We ran r2SCAN on trigonal HgZn₃S₄ in P3m1 (-0.75% biaxial strain in the (0001) plane) and found that its hole mass (harmonic mean over directions) is 0.483 m_e.

When monoclinic ZrHfSi₂ in P2₁/m is calculated with PET-MAD-S 1.6 (machine-learned potential), the volume is 17 Å³ per atom.

We ran PBE on rhombohedral Mg₄CdO₅ in R3̄m and found that its formation energy is -2.3 eV per atom.

We ran PBEsol on rutile HfO₂ (+3% uniaxial strain along [110], other dimensions held) and found that its mean distance to the nearest neighbour is 2.085 Å, its shortest distance from Hf to its first shell of neighbours is 2.075 Å and its longest distance from Hf to its first shell of neighbours is 2.138 Å.

When hexagonal Ti₆BSi₂ in P6̄2m (+3% shear strain between [1-100] and [0001]) is calculated with AM05 (remark: doubtful: it includes the strain energy of another functional's geometry), the energy relative to the unstrained cell is 4.793 meV/atom.

When GaP in F-43m (on the lattice of GaAs) is calculated with PBE0, the calculated band gap is 1.9 eV. Experimentally, unstrained GaP (F-43m) has a band gap of 2.26 eV (300 K).

We ran r2SCAN on trigonal GaB₂N₂P in P3m1 (on the lattice of AlB2N2P) and found that its hole mass (harmonic mean over directions) is 0.368 m_e.

When ω-Ta in P6/mmm is calculated with r2SCAN, the density of states within about 0.2 eV of the Fermi level is 0.974 states/eV per atom and the mean Fermi velocity is 4.940 10⁵ m/s.

When Na3TlCoO3 in Cc is calculated with PBE+U, the net magnetic moment is 0.4 μB per atom.

We ran PBE on tetragonal Sr₂HfSnO₆ in P4/mbm (remark: doubtful: it includes the strain energy of another functional's geometry) and found that its formation energy is -2.8 eV per atom.

When LaYLu2O6 in Pm (-2% uniaxial strain along [100]) is calculated with revPBE, the mean electron effective mass is 0.65 electron masses.

When Nb4TiCN4 in R3m (on the lattice of Nb4CrCN4) is calculated with PBEsol, the density of states within about 0.2 eV of the Fermi level is 0.457 states/eV per atom.

When monoclinic AlIn₃PAs₃ in Pm (at 1.5 GPa) is calculated with PBE, the lattice constant a is 5.939 Å, the lattice constant b is 4.211 Å, the lattice constant c is 8.416 Å, the density is 4.948 g/cm³, the mean distance to the nearest neighbour is 2.515 Å and the shortest distance from P to its first shell of neighbours is 2.378 Å.

We ran PBEsol on CsCl-type MnPd (remark: not the ground state; doubtful) and found that its mean Fermi velocity is 4.860 10⁵ m/s.

We ran PBE on monoclinic CrTiCN in Cm and found that its density of states within about 0.4 eV of the Fermi level is 0.295 states/eV per atom and its largest spin moment on one atom is 1.908 μB.

When L12 NiAu₃ is calculated with PBEsol, the bulk modulus is 184 GPa.

When tetragonal Ca₃Ga₂O₅Cl₂ in I4/mmm is calculated with PBE+D3(BJ), the hole mass (harmonic mean over directions) is 1.431 m_e.

When tetragonal LaYIn₂O₆ in P4/mmm (at 1.5 GPa) is calculated with PET-OMat-S (machine-learned potential), the volume is 14 Å³ per atom.

When beta-SiBr₄ (+1.5% uniaxial strain along [001]) is calculated with r2SCAN+D3(BJ), the lattice constant a is 10.07 Å, the lattice constant b is 6.646 Å, the lattice constant c is 10.32 Å, the density is 3.427 g/cm³, the mean distance to the nearest neighbour is 2.194 Å and the shortest distance from Si to its first shell of neighbours is 2.193 Å. Experimentally, SiBr4 (P21/c) has a = 10.285, b = 6.763, c = 10.377 Å (single crystal, 271 K, single-crystal X-ray diffraction, on the paper's own axes). Experimentally, unstrained SiBr4 (cubic, Pa-3) has a density of 3.292 g/cm³ (194 K).

When CdSnO3 in R32 is calculated with SevenNet-0 (machine-learned potential) (remark: without LO-TO splitting), the highest zone-center phonon frequency is 586 cm⁻¹.

When orthorhombic ZrTiO₄ in Cmmm (-2.4% biaxial strain in the (100) plane) is calculated with HSE06, the calculated smallest direct gap is 3.906 eV. Experiment gives unstrained ZrTiO4 (alloy, Pbcn) a band gap of 3.65 eV (diffuse reflectance at room temperature).

When tetragonal LaInN₂ in P4/mmm (at 12 GPa) is calculated with PBEsol+D3, the density of states within about 0.2 eV of the Fermi level is 0.266 states/eV per atom.

We ran PET-MAD-S 1.6 (machine-learned potential) on HfZrVN3 in P3m1 and found that its lowest optical phonon at the zone centre (negative if imaginary) is 116.0 cm⁻¹.

We ran PBE on MnPO4 in Cmcm and found that its net magnetic moment is 0.7 μB per atom.